At the r2SCAN meta-GGA level, Nb2F9 [C2] shows an energy of formation of -3.22 eV per atom.

At the HSE06, on the structure from r2SCAN, of the electrons alone, at long wavelengths level, EuSO4 [I41/a] shows a refractive index in HSE06 of 1.712 and a birefringence in HSE06 of 0.007. Experiment gives EuSO4 (BaSO4 type, Pnma) a refractive index of 1.67 (single crystal, at 589 nm, greatest principal value).

According to r2SCAN meta-GGA, CrFe₂SnGe₂ [Cmmm] has an energy of formation of 0.05 eV per atom.

According to r2SCAN+U, Cr₂O₃F [Pmc2₁] has a largest atomic moment of 2.26 μB, a magnetisation of 0.91 T, a size of the spin polarisation at Fermi level of 100 % and a lead of parallel spins over the best other order of 14.9 meV per magnetic atom.

At the r2SCAN meta-GGA level, Mg₂SnS₄ [I4̄2m] shows a calculated least direct gap of 2.95 eV. Experiment gives Mg2SnS4 (orthorhombic, Pnma) a band gap of 2.05 eV (approximate).

According to r2SCAN meta-GGA, Ca₂Pt₂Tl [Immm] has an energy of formation of -0.83 eV per atom.

According to r2SCAN meta-GGA, stibnite (antimony trisulfide) has a calculated band gap of 1.56 eV. In experiments on it, the band gap is 1.68 eV.

At the r2SCAN meta-GGA level, alpha-molybdenum trichloride shows a net moment of 0.00 μB per atom.

At the r2SCAN meta-GGA level, InSb [P4/nmm] shows an energy of formation of -0.03 eV per atom. When InSb (cubic, F-43m) is measured, the formation enthalpy is -30.5 kJ/mol (298 K).

According to r2SCAN+rVV10, PtTh₂Cl₂ [P3̄m1] has a depth of a free layer's highest filled level below the vacuum's of 3.92 eV, a step in the vacuum level across a free layer of 0.00 eV, a calculated excess of a free layer's band gap over the crystal's of 0.00 eV, a net moment of a free layer of 0 μB per nm² and an exfoliation energy of 14.8 meV/Å².

According to r2SCAN meta-GGA, Han purple (BaCuSi₂O₆) [I4/mmm] has a volume of 13.9 Å³ per atom. Experiment gives BaCuSi2O6 (I41/acd) a volume of 13.86 Å³/atom (diffraction).

According to r2SCAN meta-GGA, Fe₇Co₇Si₂ [P4̄3m] has a density of 7.99 g/cm³, an energy above competing phases of 152 meV/atom, a cohesive energy of 4.84 eV/atom and a states at Fermi level of 0.41 per eV per atom.

At the HSE06 hybrid DFT level, BaYCuMnO₅ [P4/nmm] shows a volume of 12.6 Å³ per atom.

At the r2SCAN meta-GGA level, CeLu₂Sc₂Al₅ [R3̄m] shows an energy of formation of -0.40 eV per atom.

At the r2SCAN+rVV10 level, NaCrP₂S₆ [C2/c] shows a largest atomic moment of 2.70 μB, a magnetisation of 0.00 T and a lead of parallel spins over the best other order of -33 meV per magnetic atom.

At the r2SCAN+U fit to orders, Monte Carlo level, MnTcO₃ [Pnma] (transition: Néel) shows a Néel temperature by the fit to orders of 336 K.